| formula | space group | system | theory | remark | result | measured |
|---|---|---|---|---|---|---|
| Na3As | Pm-3m | - | WC | doubtful: the gap is so narrow that the bands may be inverted | CBM effective mass 0.15 m0 | - |
| hexagonal GaInO3 | - | shear strain of +1.5% between the [0001] and [11-20] directions | WC | - | calculated minimum direct band gap 1.765 eV | unstrained GaInO3 (β-Ga2O3 type, C2/m): band gap = 3.3 eV (approximate) |
| AgBaCaCu | No. 38 | - | vdW-DF2 | - | density of electronic states g(E) within roughly 0.2 eV on either side of the Fermi level 0.664 states/eV per atom; average electron speed at the Fermi level 4.090 10⁵ m/s | - |
| AsP3Si2Sr2 | No. 5 | - | HISS | - | directional harmonic mean hole mass ⟨1/m_h*⟩⁻¹ 0.382 m0; isotropic shear modulus μ (Hill approximation) 26.98 GPa; E_VRH 70.40 GPa; highest Γ-point phonon frequency of the simulation cell 512.8 cm^-1; SrSiAs2–SrSiP2 mixing energy (I-42d endmembers as reference) 1.849 meV/atom; ν_H 0.305 | - |
| LiNbO3-type NiO3Pb | - | - | DFT-PBEsol | doubtful: the cells may be in different spin or electronic states, so their differences needn't come from the stated change | lowest ω_opt(Γ) (< 0 if imaginary) 74.35 cm^-1 | - |
| thortveitite-type Cd2O7V2 | - | - | PET-OMAD-S (machine-learned potential) | - | isotropic shear modulus μ (Hill approximation) 26.32 GPa; E_VRH 72.04 GPa; ν_H 0.368; polycrystalline longitudinal elastic wave velocity v_l 5.166 km s⁻¹; S-wave velocity of the polycrystalline material 2.357 km s⁻¹; Debye temperature (elastic) 328.4 K | - |
| AuFrSe | No. 63 | lattice parameters set to FrAuS values | hybrid DFT (HSE06) | - | calculated minimum direct band gap 2.183 eV | - |
| Ga2Ni2Sn | No. 164 | - | DFT-PBEsol | - | lowest ω_opt(Γ) (< 0 if imaginary) 92.12 cm^-1 | - |
| Ba2Rh2Zn | R-3m | - | DFT (r2SCAN) | - | ΔH_f -0.33 eV per atom | - |
| Rb2TaSI5 | I4mm | on the lattice of Rb2TaSBr5 | hybrid DFT (HSE06) | - | calculated minimum direct band gap 1.401 eV | - |
| CrGe2 | No. 180 | - | DFT-PBEsol | - | lowest ω_opt(Γ) (< 0 if imaginary) 119.7 cm^-1 | - |
| L12 AgPt3 | - | (001) in-plane biaxial strain of +2.4%, no out-of-plane cell relaxation | DFT-PBEsol | without LO-TO splitting | top zone-centre optical mode 185 cm^-1 | - |
| Cd5SSe5Zn | No. 146 | (0001) in-plane biaxial strain of +1% | Stillinger-Weber (force field) | - | strain energy 1.924 meV/atom; mean biaxial stress (tension positive) 1.162 GPa | - |
| Au4Nb3V | No. 139 | - | DFT (LDA) | - | net magnetization 0.03 μB per atom | - |
| B1 BeO | - | - | GW (G0W0 from HSE06) | - | calculated E_gap 11.46 eV | BeO (wurtzite, P63mc): band gap = 10.6 eV |
| Cd2CuTi2Zr | No. 139 | - | MACE-MPA-0 (machine-learned potential) | - | isotropic shear modulus μ (Hill approximation) 33.00 GPa; E_VRH 88.51 GPa; single-crystal elastic constant C11 121.4 GPa; single-crystal elastic constant C12 67.34 GPa; single-crystal elastic constant C13 86.43 GPa; single-crystal elastic constant C33 115.6 GPa | - |
| KNaO6Ta2 | No. 225 | (001) in-plane biaxial strain of -4.5%, no out-of-plane cell relaxation | DFT (r2SCAN) | - | calculated minimum direct band gap 2.865 eV | - |
| Cl6Cs2InLi | No. 164 | - | hybrid DFT (HSE06) | - | calculated minimum direct band gap 5.080 eV | - |
| F6LiRbZn | No. 149 | lattice parameters set to RbLiHgF6 values | DFT (r2SCAN) | - | lowest ω_opt(Γ) (< 0 if imaginary) 55.17 cm^-1 | - |
| CaMg2P2 | No. 164 | - | MACE-MPA-0 (machine-learned potential) | - | isotropic shear modulus μ (Hill approximation) 41.05 GPa; E_VRH 101.5 GPa; single-crystal elastic constant C11 120.4 GPa; single-crystal elastic constant C12 47.18 GPa; single-crystal elastic constant C13 32.82 GPa; single-crystal elastic constant C33 111.8 GPa | - |
| PdSe4Te | No. 12 | - | rVV10 | - | theoretical density 6.037 g cm⁻³; nearest-neighbor distance averaged over all atoms 2.636 Å; lattice parameter a 11.74 Å; cell length b 3.894 Å; lattice parameter c 6.750 Å; cell angle beta (conventional cell) 101.4 degrees | - |
| FrYO2 | P63/mmc | - | DFT-PBEsol | without LO-TO splitting | top zone-centre optical mode 477 cm^-1 | - |
| Zn3NCl2I | Pm | - | MACE-MPA-0+D3(BJ) (machine-learned potential) | - | bulk modulus 34 GPa | - |
| MgAgCu2 | P4/mmm | - | DFT-PBEsol | without LO-TO splitting | top zone-centre optical mode 288 cm^-1 | - |